crystal	symmetry	case	method	remark	volume [Å³/atom]	experiment
Mg5 O7 Zn2	C2/m, monoclinic	-1.5% (100) biaxial strain	rigid-ion Morse (force field)	-	9.2	-
B5 P6 Sb1	Cm, monoclinic	-	PET-OMAD-S (machine-learned potential)	-	13.9	-
Hf1 Si4 W1	F222, orthorhombic	-	PET-MAD-S 1.6 (machine-learned potential)	-	14.5	-
Mg1 O6 Zn5	P3m1, trigonal	-	vdW-DF-C09	-	11.9	-
wurtzite indium(III) arsenide	-	uniaxial strain ε = +1% along [1-100]	GGA-PBE	-	29.8	unstrained InAs (F-43m): volume = 27.79 Å³/atom (diffraction)
Cr1 S8 Sn2 W1	Pmm2, orthorhombic	-	DFT-LDA	doubtful: the cells may differ in a second way, such as a distortion that only some of them made, so their differences needn't come from the stated change	18.9	-
Cd1 Hg1 Se2	P-4m2, tetragonal	under an applied pressure of 4 GPa	GGA-PBEsol	-	27.2	-
BaSnF4	P4/nmm	+1% uniaxial strain along [110]	PET-OMat-S+D3(BJ) (machine-learned potential)	-	17.5	-